Calculated properties

1. Ga₅AlN₆ in R3, +0.8% strain applied along the [0001] axis: HSE06@PBE theoretical band gap 3.25 eV
2. MnAu₂ in I4/mmm, at p = 5 GPa: CHGNet 0.3.0 (machine-learned potential) lowest optical phonon at the zone centre (negative if imaginary) 76.35 cm⁻¹
3. Ba4CaZr5O15 in Cmmm, -2% uniaxial strain along [001]: rigid-ion Morse (force field) energy relative to the unstrained cell 7.146 meV/atom, uniaxial stress, positive in tension -8.117 GPa
4. FeSi-type cobalt monosilicide: DFT (PBE) volume 10.9 Å³/atom
5. PtNi₃Al₄ in R3: MACE-MPA-0 (machine-learned potential) lowest optical phonon at the zone centre (negative if imaginary) 115.0 cm⁻¹
6. CuZrWO6 in P42nm, +2% biaxial strain in the (110) plane: DFT (PBEsol) (remark: doubtful) energy relative to the unstrained cell 8.707 meV/atom
7. lanthanum lutetium oxide in C2/m, +0.75% strain applied along the [010] axis: DFT (PBE) (remark: doubtful) hole mass (harmonic mean over directions) 2.401 m_e
8. MnZrO₂Br₂ in Pmm2: vdW-DF-cx (remark: doubtful) mean electron mass 1.60 m_e
9. FeCoNi in P2/m, +0.8% strain applied along the [001] axis: MACE-MPA-0 (machine-learned potential) energy relative to the unstrained cell 0.642 meV/atom, uniaxial stress, positive in tension 2.258 GPa
10. ordered Hf₀.₂₅Ti₀.₇₅N in Cmmm, [100], [010] shear strain component = +2.25%: DFT-LDA density of states within about 0.2 eV of the Fermi level 0.389 states/eV per atom, energy relative to the unstrained cell 2.486 meV/atom, shear stress 3.630 GPa
11. Cs₂TiCl₃Br₃ in R3m, at p = 4.5 GPa: DFT (PBEsol) lowest optical phonon at the zone centre (negative if imaginary) 62.59 cm⁻¹, mean electronic relative permittivity 4.821
12. GaSb in Pm-3m, on the lattice of InSb: DFT (PBEsol) density of states within about 0.2 eV of the Fermi level 0.604 states/eV per atom
13. GeScGaS₄ in R3m, constrained to the GeScSbS₄ lattice: rVV10 mean distance to the nearest neighbour 2.537 Å, mean distance from the Ga site to its 3 nearest neighbours 2.431 Å
14. ordered MoSe₁.₅Te₀.₅ in P3̄m1: PBE+D3(BJ) (remark: doubtful: the gap is so narrow that the bands may be inverted) mean electron mass 0.59 m_e
15. ordered Ga₀.₅Al₀.₅As₀.₂₅Sb₀.₇₅ in R3m: DFT (PBEsol) (remark: without LO-TO splitting) top optical phonon 350 cm-1
16. TiSnO in P3m1: MACE-MPA-0 (machine-learned potential) (remark: doubtful: it relaxed to a cell whose proportions differ from the given one's by over 8%; without LO-TO splitting) top optical phonon 537 cm-1
17. Ba₂LaPO₆ in Fm3̄m: WC hole mass (harmonic mean over directions) 1.617 m_e
18. ZrSnSe2Te2, sheet, +1.2% uniaxial strain along a shortest lattice vector: DFT (PBEsol) transverse strain in the plane -0.407 %
19. CuZr2 in I4/mmm: PET-OMAD-S (machine-learned potential) volume 18.7 Å³/atom; vs measured: volume 19.33 Å³/atom (diffraction)
20. CoNi₃B₂ in Fmm2, -1.5% strain applied along the [001] axis: PET-OMat-S (machine-learned potential) volume 8.6 Å³/atom
21. MnFeCoNi in Cmmm, at p = 1.5 GPa: r2SCAN meta-GGA net moment 1.68 μB/atom; vs measured: MnFeCoNi (fcc, Fm-3m) at ambient pressure: saturation moment per atom 0.19 μB (as-cast, not at 0 K)
22. cupric oxide in P4₂/mmc, +1.2% strain applied along the [001] axis: DFT-LDA (remark: without LO-TO splitting) top optical phonon 549 cm-1; vs measured: unstrained CuO (monoclinic (tenorite), C2/c): highest zone-centre phonon 625 cm⁻¹ (powder, 300 K, Raman spectroscopy)
23. LaMn₂Ge₂ in I4/mmm, ISPIN = 1: revPBE (remark: doubtful: it includes the strain energy of another functional's geometry) energy relative to the ferromagnetic start 403.8 meV per Mn atom
24. Pd₃In₃Sn₂ in R3m, at p = 6 GPa: DFT (PBE) lattice constant a 4.484 Å, lattice constant c 28.57 Å, density 9.021 g/cm³, mean distance to the nearest neighbour 2.759 Å, shortest distance from In to its first shell of neighbours 2.694 Å, longest distance from In to its first shell of neighbours 3.458 Å
25. ordered Mg₀.₂₅Cd₀.₇₅S₀.₇₅Se₀.₂₅ in Pm: DFT (PBE) mean distance from the Cd site to its 4 nearest neighbours 2.594 Å
26. Pt₄Mn₃Al in Im3̄m: optB88-vdW (remark: not the ground state) density of states within about 0.2 eV of the Fermi level 0.579 states/eV per atom, spin polarisation near the Fermi level -34.77 %, largest spin moment on one atom 3.812 μB
27. double perovskite MgLa₂TiO₆: DFT-LDA mean electron mass 2.08 m_e
28. Ge2Ga2Se5 in P-3m1: DFT-LDA density of states within about 0.2 eV of the Fermi level 0.214 states/eV per atom, elastic constant C11 81.53 GPa, elastic constant C12 65.60 GPa, elastic constant C13 26.71 GPa, elastic constant C33 54.89 GPa, elastic constant C44 3.93 GPa
29. NaVP₂S₇ in C2: DFT (PBEsol) (remark: doubtful: it includes the strain energy of another functional's geometry) energy of formation -0.54 eV/atom
30. MoReSSe3 in P3m1: PBE+D3(BJ) volume 18.9 Å³/atom
31. orthorhombic ZnGeN2 in Pna21: r2SCAN meta-GGA energy of formation -0.33 eV/atom
32. hcp nickel in P6₃/mmc: DFT-LDA density of states within about 0.2 eV of the Fermi level 1.902 states/eV per atom, spin polarisation near the Fermi level -81.62 %, largest spin moment on one atom 0.607 μB; vs measured: Ni (Fm-3m): ordered moment 0.6 μB (for Ni, reduced to saturation at 0 K)